{"compound": "SrAuP", "space_group": "Immm", "system": "(100) surface, 8.6 Å film", "method": "hybrid DFT (HSE06)", "calculated Eg (direct) [eV]": 0.822}
{"compound": "LiAlP2S6", "space_group": "C2/c, #15", "method": "DFT (r2SCAN)", "calculated Eg (direct) [eV]": 3.332}
{"compound": "NaLaSe2", "space_group": "R-3m", "system": "(10-10) surface, 12.5 Å film", "method": "sX-LDA", "calculated Eg (direct) [eV]": 2.194}
{"compound": "(11-20) Li2BaSrSb2 surface", "space_group": "P-3m1, #164", "system": "slab thickness = 9.7 Å", "method": "HISS", "calculated Eg (direct) [eV]": 1.691}
{"compound": "(001) BaTeSe2 surface", "space_group": "C2/c, #15", "system": "slab thickness = 3.6 Å", "method": "HSE12", "calculated Eg (direct) [eV]": 2.259}
{"compound": "K2TlBr3", "space_group": "Immm", "method": "LAK", "calculated Eg (direct) [eV]": 4.194}
{"compound": "(110) Cs2KIrF6 surface", "space_group": "Fm-3m, #225", "system": "slab thickness = 12.8 Å", "method": "optPBE-vdW", "calculated Eg (direct) [eV]": 1.460}
{"compound": "ThOHCl", "space_group": "R-3m, #166", "system": "2D form, 2-layer stack", "method": "HSE06+D3(BJ)", "calculated Eg (direct) [eV]": 5.537}
{"compound": "(010) Ga2AlNAs2 surface", "space_group": "Cm, #8", "system": "slab thickness = 7.5 Å", "method": "mBEEF", "calculated Eg (direct) [eV]": 1.739}
{"compound": "AgInSe2", "space_group": "Pna21", "system": "(100) surface, 11.0 Å film", "method": "DFT (r2SCAN)", "calculated Eg (direct) [eV]": 1.118, "measured": "bulk AgInSe2 (chalcopyrite, I-42d): band gap = 1.2 eV (298 K)"}
{"compound": "RbSr2BiO5", "space_group": "Immm", "system": "(100) surface, 4.2 Å film", "method": "HISS+SOC", "calculated Eg (direct) [eV]": 3.727}
{"compound": "(101) scheelite yttrium orthoniobate surface", "system": "slab thickness = 14.0 Å", "method": "HSE12s", "remark": "doubtful: the cells may differ in a second way, such as a distortion that only some of them made, so their differences needn't come from the stated change", "calculated Eg (direct) [eV]": 5.517, "measured": "bulk YNbO4 (monoclinic fergusonite, C2/c): band gap = 4.55 eV (powder, UV-vis diffuse reflectance)"}